DFT results

face-centered cubic iridium, under uniaxial strain of -0.8% in the [110] direction by vdW-DF-cx → V/N 14.2 Å3/atom [experiment: unstrained Ir (Fm-3m): volume = 14.15 Å³/atom (diffraction)]
Sn$_{2}$InCu$_{4}$Au [Pmm2] by hybrid DFT (HSE06) (remark: doubtful: it relaxed to a cell whose proportions differ from the given one's by over 8%) → calculated VBM–CBM gap 0.00 eV
AlCoMn$_{2}$ [P4mm] by PBEsol+DMFT → largest local d moment surviving at long times in the paramagnet 3.395 Bohr magnetons, highest instantaneous on-site magnetic moment of the d electrons 3.591 Bohr magnetons
In$_{2}$AlRbI$_{6}$ [R3] by PET-MAD-S 1.6 (machine-learned potential) → stiffness matrix element C11 15.83 GPa, stiffness matrix element C12 14.45 GPa, stiffness matrix element C13 9.70 GPa, stiffness matrix element C33 8.88 GPa, stiffness matrix element C44 3.71 GPa